First-principles data

Calculations on Ba2ZrTiO6 (Amm2) (+3% biaxial strain in the (001) plane) with PET-OMAD-S (machine-learned potential) yield a cell volume per atom of 14.4 Å³ per atom.
With PBE, we obtain for Co3PdCu2 (P3m1) a cell volume per atom of 12.2 Å³ per atom.
With PBE+D3, we obtain for griceite (LiF) a cell volume per atom of 8.0 Å³ per atom. In the lab, it shows a volume of 8.17 Å³/atom (diffraction).
Calculations on TlInNP (R3m) (at 6 GPa) with LDA yield a cell volume per atom of 19.4 Å³ per atom.
With MACE-MPA-0 (machine-learned potential), we obtain for fct PtFe (remark: not the ground state) a cell volume per atom of 14.1 Å³ per atom. Measurements on PtFe (P4/mmm) find a volume of 13.80 Å³/atom (diffraction).
With LDA, we obtain for TlGaTi2S6 (Pmm2) (-0.8% biaxial strain in the (001) plane) a cell volume per atom of 21.8 Å³ per atom.
Calculations on NaLaTa2O6 (P4/mmm) (-1% biaxial strain in the (110) plane) with PET-OMAD-S (machine-learned potential) yield a cell volume per atom of 12.6 Å³ per atom.
With PET-OMAD-S (machine-learned potential), we obtain for Pb6SSe2Te3 (C2/m) a cell volume per atom of 30.4 Å³ per atom.
Calculations on K2PtF6 (P-3m1) with PET-MAD-S 1.6+D3(BJ) (machine-learned potential) yield a cell volume per atom of 14.3 Å³ per atom. Measurements on it find a volume of 14.81 Å³/atom (diffraction).
With PBEsol, we obtain for MnFe2Ni3 (P4/mmm) (+1% biaxial strain in the (001) plane) a cell volume per atom of 10.8 Å³ per atom.
With r²SCAN, we obtain for ScZn2Te3H (P-6m2) a cell volume per atom of 20.7 Å³ per atom.
Calculations on Nb3Ru8Al (R3m) with r²SCAN yield a cell volume per atom of 15.3 Å³ per atom.